DFT results

[PBE] B2 NiMn (#221), +1% (001) biaxial strain: min. optical phonon freq. at Γ (imag. as negative) = 234.5 cm-1
[PBE] Ag₅Pb₂O₆ (silver lead oxide) (#162), +6.75% shear, axes [0001] and [112̄0]: calculated band gap = 0.00 eV [observed: unstrained Ag5Pb2O6 (P-31m): band gap 0 eV (a metal, no gap)]